DFT results

* TiS (titanium sulfide) (P-6m2, No. 187): PET-MAD-S 1.6 (machine-learned potential) volume 14.9 Å³/atom; vs measured: TiS (R-3m): volume 14.86 Å³/atom (diffraction)
* HfTa3C4 (hafnium tantalum carbide) (Pm-3m, No. 221): DFT (PBEsol) volume 11.2 Å³/atom